Simulation summary

1. MgZn4O5 (space group Immm), Al substituting for Zn (site 1 of 2), 1 in 20: r²SCAN calculated width of the largest electronic gap close to E<sub>F</sub> 1.998 eV, calculated HOMO-LUMO energy gap ΔE<sub>HL</sub> 0.000 eV [expt.: Mg0.2Zn0.8O (wurtzite, P63mc): band gap 3.58 eV (film, 300 K, UV-Vis transmittance and reflectance)]
2. α-molybdic oxide (space group Pnma, No. 62): r²SCAN calculated width of the largest electronic gap close to E<sub>F</sub> 2.325 eV, calculated HOMO-LUMO energy gap ΔE<sub>HL</sub> 2.325 eV [expt.: band gap 2.9 eV]
3. Ge<sub>2</sub>S<sub>3</sub>Se (space group Cm, No. 8), As<sub>Se</sub> center, 1 out of 6: HSE06+D3(BJ) calculated width of the largest electronic gap close to E<sub>F</sub> 1.988 eV, calculated HOMO-LUMO energy gap ΔE<sub>HL</sub> 1.988 eV, net spin magnetisation per cell 1 Bohr magnetons, largest local spin magnetic moment μ<sub>spin</sub> 0.458 Bohr magnetons
4. AgCdCuGeSe<sub>4</sub> (space group I-4, No. 82), Ga<sub>Cd</sub> center, 1 out of 4: HSE calculated width of the largest electronic gap close to E<sub>F</sub> 0.291 eV, calculated HOMO-LUMO energy gap ΔE<sub>HL</sub> 0.000 eV
5. MoPO5 (space group P4/n), N substituting for O (1-fold site), 5% N: HSE06@PBE calculated width of the largest electronic gap close to E<sub>F</sub> 1.756 eV, calculated HOMO-LUMO energy gap ΔE<sub>HL</sub> 1.386 eV, net spin magnetisation per cell 3 Bohr magnetons, largest local spin magnetic moment μ<sub>spin</sub> 0.808 Bohr magnetons
6. C54 Al<sub>2</sub>Ru: HISS calculated width of the largest electronic gap close to E<sub>F</sub> 0.766 eV, calculated HOMO-LUMO energy gap ΔE<sub>HL</sub> 0.766 eV [expt.: band gap 0.3 eV (polycrystal, 95% dense, Arrhenius fit of resistivity above 500 K)]
7. O<sub>4</sub>Sn<sub>2</sub>Ti (space group P4<sub>2</sub>/mbc, No. 135), Ag<sub>Sn</sub> center, 1 out of 8: WC calculated width of the largest electronic gap close to E<sub>F</sub> 0.930 eV, calculated HOMO-LUMO energy gap ΔE<sub>HL</sub> 0.000 eV [expt.: undoped O4Sn2Ti (P42/mbc): band gap 1.5 eV (powder, surface photovoltage spectroscopy)]
8. Al<sub>3</sub>Ga<sub>5</sub>Sb<sub>8</sub> (space group Cm, No. 8): SCAN calculated width of the largest electronic gap close to E<sub>F</sub> 0.469 eV, calculated HOMO-LUMO energy gap ΔE<sub>HL</sub> 0.469 eV
9. CdGeO<sub>4</sub>Zn (space group Cmcm, No. 63): r²SCAN+D3(BJ) calculated width of the largest electronic gap close to E<sub>F</sub> 1.969 eV, calculated HOMO-LUMO energy gap ΔE<sub>HL</sub> 1.969 eV
10. 2H-copper(I) aluminate, Se<sub>Al</sub> center, 1 out of 8: HSE calculated width of the largest electronic gap close to E<sub>F</sub> 1.099 eV, calculated HOMO-LUMO energy gap ΔE<sub>HL</sub> 1.099 eV, net spin magnetisation per cell 1 Bohr magnetons, largest local spin magnetic moment μ<sub>spin</sub> 0.354 Bohr magnetons
11. F<sub>6</sub>In<sub>2</sub>Zr (space group C2/m, No. 12), O<sub>F</sub> center (site 1 of 2), 1 out of 18: GGA-PBEsol calculated width of the largest electronic gap close to E<sub>F</sub> 1.604 eV, calculated HOMO-LUMO energy gap ΔE<sub>HL</sub> 0.263 eV
12. Cd<sub>5</sub>S<sub>4</sub>Te<sub>2</sub>Zn (space group P3m1, No. 156): HSE calculated width of the largest electronic gap close to E<sub>F</sub> 0.657 eV, calculated HOMO-LUMO energy gap ΔE<sub>HL</sub> 0.657 eV
13. Sr3As2 (space group C2/m), Ge substituting for As, 1 in 14: B1WC calculated width of the largest electronic gap close to E<sub>F</sub> 0.446 eV, calculated HOMO-LUMO energy gap ΔE<sub>HL</sub> 0.446 eV, net spin magnetisation per cell 1 Bohr magnetons, largest local spin magnetic moment μ<sub>spin</sub> 0.462 Bohr magnetons
14. Sc2InGaN4 (space group Pmmm), C substituting for N (next to 2 Ga and 4 Sc), 1 in 16: HSE calculated width of the largest electronic gap close to E<sub>F</sub> 1.105 eV, calculated HOMO-LUMO energy gap ΔE<sub>HL</sub> 0.000 eV
15. zinc-blende gallium(III) phosphide, As<sub>Ga</sub> center, 1 out of 16: HSE calculated width of the largest electronic gap close to E<sub>F</sub> 0.938 eV, calculated HOMO-LUMO energy gap ΔE<sub>HL</sub> 0.938 eV [expt.: undoped GaP (cubic, F-43m): band gap 2.26 eV (300 K)]
16. chalcopyrite silver indium diselenide (space group I-42d, No. 122), Sc<sub>Ag</sub> center, 1 out of 10: r²SCAN (remark: doubtful: the moment doesn't fit the electron count, so bands are partly filled on this k-mesh) calculated width of the largest electronic gap close to E<sub>F</sub> 0.403 eV, calculated HOMO-LUMO energy gap ΔE<sub>HL</sub> 0.000 eV [expt.: undoped AgInSe2 (I-42d): band gap 1.24 eV (single crystal, 80 K, optical absorption edge)]
17. B<sub>2</sub>GeMnO<sub>6</sub> (space group R-3, No. 148), Sn<sub>B</sub> center, 1 out of 8: r²SCAN (remark: doubtful: the moment doesn't fit the electron count, so bands are partly filled on this k-mesh) calculated width of the largest electronic gap close to E<sub>F</sub> 2.178 eV, calculated HOMO-LUMO energy gap ΔE<sub>HL</sub> 0.000 eV
18. karrooite (MgTi2O5) (space group Cmcm), Ga substituting for Mg, 1 in 6: r²SCAN+D3(BJ)-ATM calculated width of the largest electronic gap close to E<sub>F</sub> 3.230 eV, calculated HOMO-LUMO energy gap ΔE<sub>HL</sub> 0.000 eV [expt.: undoped MgTi2O5 (Cmcm): band gap 3.6 eV (298 K)]
19. FeLiO<sub>3</sub> (space group P1, No. 1), V<sub>Li</sub><sup>0</sup> center (site 2 of 2), 30-atom supercell: r²SCAN (remark: not the ground state) calculated width of the largest electronic gap close to E<sub>F</sub> 0.567 eV, calculated HOMO-LUMO energy gap ΔE<sub>HL</sub> 0.140 eV
20. BiCdCl<sub>6</sub>K (space group P312, No. 149): HSE calculated width of the largest electronic gap close to E<sub>F</sub> 4.956 eV, calculated HOMO-LUMO energy gap ΔE<sub>HL</sub> 4.956 eV
21. ClH<sub>2</sub>LiO (space group Pmma, No. 51): MS1 calculated width of the largest electronic gap close to E<sub>F</sub> 6.237 eV, calculated HOMO-LUMO energy gap ΔE<sub>HL</sub> 6.237 eV
22. tilasite (AsCaFMgO<sub>4</sub>), P<sub>O</sub> center (3-fold site), 6.25% P substitution: GW (G0W0@r²SCAN) (remark: doubtful) calculated width of the largest electronic gap close to E<sub>F</sub> 3.069 eV
23. HfSSe<sub>9</sub>Sn<sub>4</sub>, atomically thin sheet: HISS calculated width of the largest electronic gap close to E<sub>F</sub> 1.288 eV, calculated HOMO-LUMO energy gap ΔE<sub>HL</sub> 1.288 eV
24. stannite CZGS: HSEsol calculated width of the largest electronic gap close to E<sub>F</sub> 1.655 eV, calculated HOMO-LUMO energy gap ΔE<sub>HL</sub> 1.655 eV [expt.: band gap 2.25 eV (stannite, 300 K, direct)]